Calculated properties

Formula & Symmetry & Functional & Average volume per atom [A^3/atom] & experiment \\
\hline
Al1 In1 N6 Sc3 Y1 & Cm, #8 & PET-OMat-S (machine-learned potential) & 11.9 & - \\
hexagonal GdCl$_{3}$ & - & MACE-MPA-0 (machine-learned potential) & 25.4 & volume = 24.09 Å³/atom (diffraction) \\
ordered MoSe$_{1.5}$Te$_{0.5}$ & Pmc2$_{1}$, #26 & PBE+D3(BJ) & 20.9 & - \\
Al2 C1 S1 & R3m, #160 & r²SCAN & 15.4 & - \\